Compound & Space group & System & Theory & Remark & Result & observed \\
\hline
NaTcO4 & Cmcm & - & DFT (r2SCAN) & - & density ρ 3.17 g/cm3; formation energy with respect to competing phases 9 meV per atom; cohesive energy 4.88 eV/atom & - \\
YCuSn & F-43m & - & DFT (r2SCAN) & - & density ρ 6.71 g/cm3; cohesive energy 4.43 eV/atom; density of states at the Fermi energy 0.128 per eV per atom & - \\
LiAsO3 & C2/c, No. 15 & - & HSEsol & - & average volume per atom 11.4 A^3/atom & volume = 11.80 Å³/atom (diffraction) \\
Pa2SnO6 & I4/mmm, No. 139 & - & DFT (r2SCAN) & - & average volume per atom 13.7 A^3/atom & - \\
ScTi2O5 & Cmcm, No. 63 & - & DFT (r2SCAN) & - & max. atomic moment 0.31 Bohr magnetons; magnetization 0.00 T; energy by which FM order is favored over the best competing order -4 meV per magnetic atom & - \\
BeSiN2 & Pna21, No. 33 & - & hybrid DFT (HSE06) & - & average volume per atom 8.3 A^3/atom & - \\
Sc4Zr3WN8 & R-3m, No. 166 & - & DFT-PBEsol & - & average volume per atom 11.1 A^3/atom & - \\
Cu2Ti5O11 & P1, No. 1 & - & r2SCAN+U & - & average volume per atom 13.0 A^3/atom & - \\
SrHf7O15 & P-1, No. 2 & (101) surface & DFT (r2SCAN) & - & surface energy 0.83 J/m² & - \\
InAlN2 & Pna21, No. 33 & neutral vacancy on the N sublattice, in the nitrogen-rich limit & DFT (r2SCAN) & - & ΔEf 3.05 eV & - \\
TlBiS2 & C2/m, No. 12 & (201) surface & DFT (r2SCAN) & - & surface energy 0.17 J/m² & - \\
Ni17B8 & Fm-3m & - & revTPSS & - & average volume per atom 9.2 A^3/atom & - \\
MoSi2O7 & Cc, No. 9 & - & DFT (r2SCAN) & - & G 26 GPa; tensile modulus 54 GPa & - \\
Sr3Nb6F20 & P-3c1, No. 165 & - & DFT (r2SCAN) & - & magnetization M 0.00 μ_B/atom & - \\
CsTa3W4SnSb2 & C2/m & - & r2SCAN+rVV10 & - & density ρ 11.83 g/cm3; formation energy with respect to competing phases 87 meV per atom; cohesive energy 6.36 eV/atom; density of states at the Fermi energy 0.28 per eV per atom & - \\
Ca2AuAs & P21/m, No. 11 & (100) surface & DFT (r2SCAN) & - & surface energy 0.60 J/m² & - \\
Tl5Bi3O & I4/mcm, No. 140 & (213) surface & r2SCAN+rVV10 & - & surface energy 0.34 J/m² & - \\
Ti3PdSb7 & Pnma & - & DFT (r2SCAN) & - & average volume per atom 21.7 A^3/atom & - \\
Ba2Ag2O5 & P42/m, No. 84 & - & DFT (r2SCAN) & - & G 29 GPa; tensile modulus 78 GPa & - \\
CsSrRu4As4 & P4/mmm & - & DFT-PBEsol & - & average volume per atom 21.3 A^3/atom & - \\
Nb4MoO13 & Pmm2 & - & DFT (r2SCAN) & - & density ρ 4.44 g/cm3; formation energy with respect to competing phases 27 meV per atom; cohesive energy 6.48 eV/atom & - \\
Ir2Pt & P-3m1, No. 164 & - & DFT (r2SCAN) & - & density ρ 22.03 g/cm3; formation energy with respect to competing phases 19 meV per atom; cohesive energy 6.59 eV/atom; density of states at the Fermi energy 1.13 per eV per atom & - \\
TaPt5Al & P4/mmm, No. 123 & (112) surface & DFT (r2SCAN) & - & surface energy 1.85 J/m² & - \\
Ca3SnTe4 & Pm-3m, No. 221 & - & DFT (r2SCAN) & - & average volume per atom 32.3 A^3/atom & - \\
Rb15In7Ir8O30 & C2/m, No. 12 & - & hybrid DFT (HSE06) & - & calculated smallest direct gap 2.79 eV; calculated Eg (with SOC) 2.56 eV & - \\
Ga4Ge9P10Te3 & Pm-3, No. 200 & - & r2SCAN+rVV10 & - & G 44 GPa; tensile modulus 112 GPa & - \\
TmPt4In & F-43m, No. 216 & - & DFT (r2SCAN) & 4f moments left out & magnetization M 0.00 μ_B/atom & - \\
ThHfO4 & C2/c, No. 15 & - & hybrid DFT (HSE06) & - & calculated smallest direct gap 6.53 eV & - \\
NaBiTe2 & C2/c, No. 15 & - & r2SCAN+rVV10 & - & E_form -0.60 eV/atom & - \\
Cd6Si2As5Cl5 & C2, No. 5 & - & hybrid DFT (HSE06) & - & calculated band gap 1.76 eV & - \\
Be2Si3C4 & P-42m, No. 111 & - & hybrid DFT (HSE06) & - & E_form -0.04 eV/atom & - \\
GeSi3 & R-3m & - & hybrid DFT (HSE06) & - & calculated band gap 0.94 eV & - \\